{"formula": "thorium germanate", "sg": "#88", "case": "ε_biax = +1.5% in the (001) plane", "xc": "PBEsol", "total (electronic + ionic) dielectric constant": 20.4}
{"formula": "ilmenite-type zinc metatitanate", "xc": "PBE", "total (electronic + ionic) dielectric constant": 27.9, "observed": "static permittivity = 19 (ceramic, at 10 GHz)"}
{"formula": "Al4P3As", "sg": "Amm2", "case": "-1.2% uniaxial strain along [010]", "xc": "PBEsol", "total (electronic + ionic) dielectric constant": 10.7}
{"formula": "lithium metasilicate", "sg": "#36", "case": "ε_biax = -2.4% in the (100) plane", "xc": "LDA", "total (electronic + ionic) dielectric constant": 6.0, "observed": "unstrained Li2SiO3 (Cmc21): static permittivity = 6.7 (1 kHz to 10 MHz)"}
{"formula": "smithsonite (zinc carbonate)", "sg": "#167", "case": "ε_biax = +0.8% in the (0001) plane", "xc": "PBEsol", "total (electronic + ionic) dielectric constant": 10.7, "observed": "unstrained ZnCO3 (R-3c): static permittivity = 9.58 (powder, coaxial line at 900 MHz)"}
{"formula": "hexagonal lanthanum bromide", "case": "ε_biax = -2.4% in the (0001) plane", "xc": "PBEsol", "total (electronic + ionic) dielectric constant": 9.6}
{"formula": "zirconium(IV) nitride", "sg": "#220", "xc": "PBEsol", "total (electronic + ionic) dielectric constant": 18.7, "observed": "Zr3N4 (amorphous): static permittivity = 36 (film, grown by atomic layer deposition)"}
{"formula": "ordered Sc0.5In0.5N", "sg": "#166", "xc": "PBEsol", "total (electronic + ionic) dielectric constant": 42.6}
{"formula": "ScCuS2", "sg": "#156", "xc": "PBEsol", "total (electronic + ionic) dielectric constant": 19.9}
{"formula": "ordered Mg0.5Zn0.5O", "sg": "#7", "xc": "PBEsol", "total (electronic + ionic) dielectric constant": 7.5}
{"formula": "wurtzite magnesium telluride", "case": "+2.4% biaxial strain parallel to (0001), zero out-of-plane strain", "xc": "PBEsol", "total (electronic + ionic) dielectric constant": 8.3, "observed": "unstrained MgTe (β, wurtzite, P63mc): static permittivity = 6.1"}
{"formula": "Sc3GaN4", "sg": "R-3m", "xc": "PBEsol", "total (electronic + ionic) dielectric constant": 48.4}
{"formula": "tetragonal lead titanate", "case": "ε_biax = +3.6% in the (100) plane", "xc": "PBEsol", "remark": "doubtful", "total (electronic + ionic) dielectric constant": 156.3, "observed": "unstrained PbTiO3 (P4mm): static permittivity = 200 (ceramic, approximate)"}
{"formula": "Li5SbO5", "sg": "#12", "case": "ε_[001] = +3%, uniaxial", "xc": "PBEsol", "total (electronic + ionic) dielectric constant": 13.7}
{"formula": "Al3PAs2", "sg": "#119", "xc": "PBEsol", "total (electronic + ionic) dielectric constant": 11.2}
{"formula": "W2S3Se", "sg": "P3m1", "case": "-1.2% biaxial strain in the (0001) plane", "xc": "PBE+D3(BJ)", "total (electronic + ionic) dielectric constant": 12.1}
{"formula": "3C-SiC", "sg": "F-43m", "case": "+1.5% biaxial strain in the (110) plane", "xc": "PBEsol", "total (electronic + ionic) dielectric constant": 10.6, "observed": "unstrained SiC (3C, F-43m): static permittivity = 9.7 (298 K)"}
{"formula": "antifluorite potassium oxide", "sg": "#225", "case": "+1.6% strain along [111], no Poisson relaxation", "xc": "PBEsol", "total (electronic + ionic) dielectric constant": 9.0, "observed": "unstrained K2O (Fm-3m): static permittivity = 16 (at 450 MHz)"}
{"formula": "wurtzite cadmium sulfide", "case": "ε_biax = +1.6% in the (0001) plane", "xc": "PBE", "remark": "doubtful", "total (electronic + ionic) dielectric constant": 10.4, "observed": "unstrained CdS (P63mc): static permittivity = 10"}
{"formula": "rocksalt cesium chloride", "sg": "#225", "xc": "PBE+D3(BJ)", "total (electronic + ionic) dielectric constant": 5.8, "observed": "CsCl (Pm-3m): static permittivity = 6.95"}
{"formula": "ordered KCl0.5Br0.5", "sg": "#166", "case": "ε_biax = -2% in the (0001) plane", "xc": "PBEsol", "total (electronic + ionic) dielectric constant": 5.1}
{"formula": "SnHfO4", "sg": "#65", "xc": "PBEsol", "total (electronic + ionic) dielectric constant": 17.0}
{"formula": "rocksalt zinc oxide", "case": "+2% biaxial strain parallel to (111), zero out-of-plane strain", "xc": "PBE", "total (electronic + ionic) dielectric constant": 43.9, "observed": "unstrained ZnO (P63mc): static permittivity = 8.84"}
{"formula": "SnGe2Si3N8", "sg": "#6", "case": "+2.4% biaxial strain parallel to (010), zero out-of-plane strain", "xc": "r2SCAN", "total (electronic + ionic) dielectric constant": 9.5}